DFT-PBEsol gives Co3Mo [Pm-3m, No. 221] an electronic density of states near the Fermi level (within about 0.2 eV) of 0.862 states/eV per atom, a Fermi velocity averaged over the Fermi surface of 2.397 10⁵ m/s, a spin polarisation near the Fermi level of -2.37 % and a largest local spin magnetic moment μ_spin of 0.205 μ_B.

OFR2 predicts that Ta3Sb2 [R-3m, No. 166] (at the lattice parameters of Sc3Sb2) has an electronic density of states near the Fermi level (within about 0.2 eV) of 0.716 states/eV per atom.

DFT-PBEsol gives Sn3Mg2S5 [R-3m, No. 166] an electronic density of states near the Fermi level (within about 0.2 eV) of 0.062 states/eV per atom, a Hill shear modulus of 32.27 GPa, a modulus of elasticity (Hill average) of 83.03 GPa, an elastic stiffness c11 of 96.43 GPa, an elastic stiffness c12 of 36.02 GPa and an elastic stiffness c13 of 54.34 GPa.

DFT-PBEsol predicts that YGe3 [Cmcm, No. 63] (+1% strain applied along the [010] axis) has an electronic density of states near the Fermi level (within about 0.2 eV) of 0.306 states/eV per atom, a strain energy of 0.761 meV/atom and a uniaxial stress (tension positive) of 1.219 GPa.

BEEF-vdW gives Ir2Mg3 [P-3m1] an electronic density of states near the Fermi level (within about 0.2 eV) of 0.927 states/eV per atom.

HSEsol+SOC predicts that niobium diantimonide [Immm, No. 71] has an electronic density of states near the Fermi level (within about 0.2 eV) of 0.730 states/eV per atom.

DFT-r2SCAN predicts that Ir2ZrSc [Fm-3m, No. 225] has an electronic density of states near the Fermi level (within about 0.2 eV) of 0.765 states/eV per atom, a Fermi velocity averaged over the Fermi surface of 4.993 10⁵ m/s, an orientationally averaged unscreened plasma frequency of 6.003 eV and a directionally averaged resistivity–mean free path product of 8.194 10⁻¹⁶ Ω m².

DFT (LDA) gives CuAuZn2 [P4/mmm, No. 123] (at the lattice parameters of Pt2AuCu) an electronic density of states near the Fermi level (within about 0.2 eV) of 0.267 states/eV per atom and a Fermi velocity averaged over the Fermi surface of 9.823 10⁵ m/s.

DFT-HSE06 predicts that ordered Hg0.75Cd0.25S0.25Se0.75 [R3m, No. 160] has an electronic density of states near the Fermi level (within about 0.2 eV) of 0.344 states/eV per atom.

AM05 gives Ga3Al2P2Bi3 [R3m, No. 160] an electronic density of states near the Fermi level (within about 0.2 eV) of 0.063 states/eV per atom.

DFT-HSE06 gives Al4Ga2CuLa [P4/mmm, No. 123] an electronic density of states near the Fermi level (within about 0.2 eV) of 0.206 states/eV per atom, a Hill shear modulus of 46.85 GPa, a modulus of elasticity (Hill average) of 118.5 GPa, an elastic stiffness c11 of 115.9 GPa, an elastic stiffness c12 of 63.78 GPa and an elastic stiffness c13 of 59.28 GPa.

LDA (VWN) gives ordered Hf0.5Zr0.5STe [P-3m1, No. 164] (+1.5% (0001) biaxial strain, out-of-plane dimension fixed) an electronic density of states near the Fermi level (within about 0.2 eV) of 0.321 states/eV per atom.

DFT-r2SCAN gives Ni7Rh [Fm-3m, No. 225] an electronic density of states near the Fermi level (within about 0.2 eV) of 1.196 states/eV per atom, a spin polarisation near the Fermi level of -74.04 % and a largest local spin magnetic moment μ_spin of 0.874 μ_B.

r2SCAN+SOC predicts that RhRu5MoW [Amm2, No. 38] has an electronic density of states near the Fermi level (within about 0.2 eV) of 0.797 states/eV per atom.

HSE12 predicts that PbCu2O3 [Cmmm] (on the lattice of BaCu2O3) has an electronic density of states near the Fermi level (within about 0.2 eV) of 0.197 states/eV per atom.

LAK gives NbZrSc2Ge2 [P-4m2, No. 115] an electronic density of states near the Fermi level (within about 0.2 eV) of 0.657 states/eV per atom.

LDA (VWN) predicts that Hf2SiPTe2 [P-4m2, No. 115] has an electronic density of states near the Fermi level (within about 0.2 eV) of 0.237 states/eV per atom.

vdW-DF-cx predicts that AuIr3Sr2 [R-3m, No. 166] has an electronic density of states near the Fermi level (within about 0.2 eV) of 0.951 states/eV per atom.

rev-vdW-DF2 predicts that Al3ZnY4 [P4/mmm, No. 123] has an electronic density of states near the Fermi level (within about 0.2 eV) of 0.502 states/eV per atom.

vdW-DF-cx predicts that Al2AuTi [P4/mmm, No. 123] has an electronic density of states near the Fermi level (within about 0.2 eV) of 0.476 states/eV per atom and a Fermi velocity averaged over the Fermi surface of 4.870 10⁵ m/s.

DFT-HSE06 gives Si3C [Pmn21] (-1.5% biaxial strain in the (100) plane) an electronic density of states near the Fermi level (within about 0.2 eV) of 0.032 states/eV per atom.

DFT-HSE06 gives Mg6SiAl [P4/mmm] (remark: doubtful: the k-mesh, or the interpolation on it, may be too coarse) an electronic density of states near the Fermi level (within about 0.2 eV) of 0.344 states/eV per atom.

HSE06+D3(BJ) predicts that ordered Hf3Te0.5Se1.5 [Amm2, No. 38] (+1.5% (001) biaxial strain, out-of-plane dimension fixed) has an electronic density of states near the Fermi level (within about 0.2 eV) of 0.281 states/eV per atom, a strain energy of 9.150 meV/atom and an average in-plane stress (σxx + σyy)/2 (tensile > 0) of 4.544 GPa.

DFT-r2SCAN predicts that LaMnSi [P4/nmm] (remark: doubtful: it relaxed to a cell whose proportions differ from the given one's by over 8%) has an electronic density of states near the Fermi level (within about 0.2 eV) of 0.490 states/eV per atom, a spin polarisation near the Fermi level of -49.29 % and a largest local spin magnetic moment μ_spin of 3.891 μ_B. In the lab, it shows an ordered moment of 3.27 μB (for Mn, at 1.4 K, by neutron diffraction, on a polycrystal).

DFT-PBEsol gives PtCuSrGe2 [I-4m2, No. 119] an electronic density of states near the Fermi level (within about 0.2 eV) of 0.484 states/eV per atom, an orientationally averaged unscreened plasma frequency of 5.339 eV, an unscreened plasma energy in the basal plane of 5.164 eV, a ħω_p,c of 5.674 eV, a directionally averaged resistivity–mean free path product of 12.16 10⁻¹⁶ Ω m² and a (ρλ)_ab of 11.91 10⁻¹⁶ Ω m².

DFT-PBEsol gives SnInZr4N2 [P-6m2, No. 187] an electronic density of states near the Fermi level (within about 0.2 eV) of 0.432 states/eV per atom, a Hill shear modulus of 83.43 GPa, a modulus of elasticity (Hill average) of 211.1 GPa, an elastic stiffness c11 of 249.1 GPa, an elastic stiffness c12 of 89.79 GPa and an elastic stiffness c13 of 103.7 GPa.

LDA (VWN) gives SnHgSe [Cmme, No. 67] an electronic density of states near the Fermi level (within about 0.2 eV) of 0.133 states/eV per atom.

rSCAN gives RhCaGe3 [I4mm, No. 107] an electronic density of states near the Fermi level (within about 0.2 eV) of 0.337 states/eV per atom.

DFT-HSE06 predicts that IrMoTa2 [P4/mmm, No. 123] has an electronic density of states near the Fermi level (within about 0.2 eV) of 0.481 states/eV per atom, a Fermi velocity averaged over the Fermi surface of 5.378 10⁵ m/s, a Hill shear modulus of 91.30 GPa, a modulus of elasticity (Hill average) of 246.3 GPa, an elastic stiffness c11 of 363.4 GPa and an elastic stiffness c12 of 264.5 GPa.

MS-PBEl gives Ti6N [P-31m, No. 162] ((0001) plane strained biaxially by +0.5%) an electronic density of states near the Fermi level (within about 0.2 eV) of 0.738 states/eV per atom, a strain energy of 0.614 meV/atom and an average in-plane stress (σxx + σyy)/2 (tensile > 0) of 1.379 GPa.

DFT-PBEsol predicts that Ga2AlN2P [P3m1] (+2% biaxial strain in the (11-20) plane, other dimensions held) has an electronic density of states near the Fermi level (within about 0.2 eV) of 0.097 states/eV per atom, an orientationally averaged unscreened plasma frequency of 2.135 eV, a directionally averaged resistivity–mean free path product of 56.83 10⁻¹⁶ Ω m², a strain energy of 11.02 meV/atom and an average in-plane stress (σxx + σyy)/2 (tensile > 0) of 6.115 GPa.

MS-B86bl gives Ti2V2C3 [I4/mmm] an electronic density of states near the Fermi level (within about 0.2 eV) of 0.602 states/eV per atom.